DFT results

Crystal  Space group  Theory  Result  experiment
C15 ScAl2  Fd-3m  vdW-DF2  cell parameter a 7.628 Å  a = 7.579 Å (MgCu2 type)
PbBiO$_2$Cl  Cmcm, orthorhombic  HSEsol  cell parameter a 5.579 Å; unit cell dimension b 12.280 Å; lattice constant c 5.523 Å  a = 5.627, b = 12.425, c = 5.575 Å (diffraction, on the paper's own axes)